WCaO4 in I41/a, #88
functional: MACE-MPA-0 (machine-learned potential)
GH: 12.74 GPa
polycrystalline Young's modulus (Hill): 36.01 GPa
C11: 122.0 GPa
C12: 59.81 GPa
C13: 40.28 GPa
C33: 103.2 GPa
experiment: shear modulus 37.4 GPa (scheelite, single crystal, 298 K, isotropic average), Young's modulus 96 GPa, C11 143 GPa (single crystal, 293 K), C12 65.2 GPa (1.5 K, ultrasound velocities), C13 41 GPa (scheelite, single crystal, 298 K), C33 130.18 GPa (single crystal)

COS in R3m, #160, under biaxial strain of -1% in the (10-10) plane
functional: HSE06+D3
remark: doubtful
CBM effective mass: 1.42 m_e

BaAu2SiS3Se in P1, on the lattice of BaAg2SiS3Se
functional: DFT (r2SCAN)
onset energy of strong light absorption (abs. coeff. 10/μm): 2.422 eV
optical reflectance for 589 nm light: 26.40 %
index of refraction at 589 nm: 3.101
optical constant k at λ = 589 nm: 0.188
index of refraction at 193 nm: 2.182
optical constant k at λ = 193 nm: 1.686

Mo2CrRuN4 in P-3m1, P-3m1 order with 9% unlike pairs
functional: PET-OMat-S (machine-learned potential)
heat of formation: -0.17 eV per atom